Computed values

crystal	space group	system	functional	remark	result	experimental value
trigonal CaO3Zr(11-20)	P3m1	film 3.5 angstroms in thickness	HSE06@PBE	-	electron affinity 1.5 eV	-
wurtzite ZnTe	P63mc	(10-10) surface, 7.5 Å film	PBE0@PBE	-	theoretical band gap 3.3 eV	ZnTe (P63mc): band gap 2.3 eV (nanostructure, micro-photoluminescence of single nanowires at room temperature)
monoclinic Al2In3N6Sc	P2/m	-	B3LYP	-	theoretical band gap 2.5 eV	-
AsBi2Sb3Se2Te7	-	2D sheet	DFT-PBE	-	energy of mixing from Bi2Sb4Se2Te7 and Bi2As4Se2Te7 as such sheets 5.595 meV/atom	-
monoclinic O14S2Si4SnZr3	Pm	-	MACE-MPA-0 (machine-learned potential)	-	transverse speed of sound in a polycrystal 3.359 km/s; elastic Debye temperature 476.4 K	-
monoclinic CMgN2	C2/m	-	DFT (LDA)	-	theoretical band gap 3.6 eV	-
Al6SbAs5	P31m	(10-10) surface, 18.3 Å film	DFT-PBE	-	electron affinity 3.6 eV	-
Mg3Sn2PbS3Se3	Cm	-	DFT-r2SCAN	doubtful: it includes the strain energy of another functional's geometry	energy of mixing from MgPbSSe and MgSnSSe in the R3m structure 0.143 meV/atom	-
Ge2Sb2S5	P-3m1	-	r2SCAN+rVV10	-	theoretical smallest direct gap 0.550 eV	-
tetragonal CoFe4(1 1 0)	I4/m	film 9.0 angstroms in thickness	PET-OMat-S (machine-learned potential)	-	surface energy 2.6 J/m2	-
orthorhombic Sb2Se3	Pnma	2D sheet, 1L nanosheet	PBE+D3(BJ)	-	mean distance to the nearest neighbour 2.714 Å; height between the outermost atoms 6.222 Å; lattice constant a 3.993 Å; lattice constant b 9.769 Å	-
monoclinic BeSTeZn	Cm	-	DFT-PBEsol	-	lattice constant a 12.60 Å; lattice constant b 3.870 Å; lattice constant c 6.769 Å; density 4.782 g/cm³; mean distance to the nearest neighbour 2.253 Å; β of the conventional cell 99.94 °	-
cubic AlAs(1 1 0)	-	film 12.2 angstroms in thickness	PBE0@PBE	-	theoretical band gap 2.3 eV	bulk AlAs (zinc blende, F-43m): band gap 2.2 eV (300 K)
orthorhombic AlAsIn2Sb2	Imm2	Ge dopant on an Al site (Ge_Al), in-plane biaxial strain of -4.5%, (001)-oriented ({001} in the tetragonal setting), 1 of 5 sites doped	PET-OMAD-S (machine-learned potential)	-	substitution energy 0.9 eV	-
monoclinic Al3As6B2Ga	Cm	neutral Ga interstitial (Ga_i), pure-element reservoirs, 36-atom supercell	PBE+D4	doubtful: it includes the strain energy of another functional's geometry	formation energy 1.7 eV	-
C54 TiSi2	Fddd	(010) surface, 4.1 Å film	DFT-PBE	-	work function 4.5 eV	TiSi2 (Fddd): work function 4 eV (approximate mid-value of reported values)